DFT results

- CdS14Si2Y6 (P3): r2SCAN meta-GGA EFG tensor eigenvalue V_zz for Cd 0.45 ×10²¹ V/m², η_Q(Cd) 0.00
- CrNi2Zn (P4/mmm): r2SCAN meta-GGA unscreened plasma energy of the conduction electrons 3.27 eV, energy of the lowest plasmon mode 12.44 eV, plasmonic FOM (−Re ε/Im ε) at 633 nm 0.38, opaque-surface solar absorptance α_sol 36 %, T_lum (film thickness 10 nm) 16 %, spectral extent of optical hyperbolicity 0.00 eV
- GeLa2Zn7 (P-4m2): r2SCAN meta-GGA number of electrons in occupied 4s states per Ge atom 1.6, occupied Ge 4s band center relative to the Fermi level -8.62 eV, number of electrons in occupied 4p states per Ge atom 3.6, occupied Ge 4p band center relative to the Fermi level -2.98 eV
- CuF6HSr (P-1): r2SCAN meta-GGA formation energy per atom -2.50 eV/atom
- TiPt5P (P4/mmm): r2SCAN meta-GGA formation energy per atom -0.73 eV/atom
- K2O3Pb (Pnma): r²SCAN + SOC SOC-induced valence-band spin splitting 0.00 meV, linear spin-splitting coefficient for holes 0.00 eV Å, spin-splitting energy ΔE (CB) 0.00 meV, conduction band spin splitting parameter α_c 0.00 eV Å
- C8H24AlGe2P (P-1): HSE06 hybrid DFT calculated direct band gap 5.04 eV, calculated fundamental gap including spin–orbit effects 4.93 eV
- Rb2KVCl6 (C2/m): r²SCAN+U+rVV10 electron effective mass m* 14.00 m_0
- Bi2Mg2RbTl (P4mm): r²SCAN+rVV10 volume per atom 33.2 Å³ per atom
- La2Na3Te6U (C2/m): r²SCAN+rVV10 effective mass m_n* for electrons 21° away from [101] 0.45 m_0, effective mass of electrons along the crystallographic b axis 0.47 m_0, effective mass m_n* for electrons 21° away from [10−1] 0.55 m_0
- IrO3Sr (C2/c): r2SCAN meta-GGA calculated fundamental gap including spin–orbit effects 0.00 eV; vs experiment: IrO3Sr (Pnma): band gap = 0 eV (a metal, no gap)
- CuKS4Y2 (Cmcm): r2SCAN meta-GGA bulk modulus B_0 58 GPa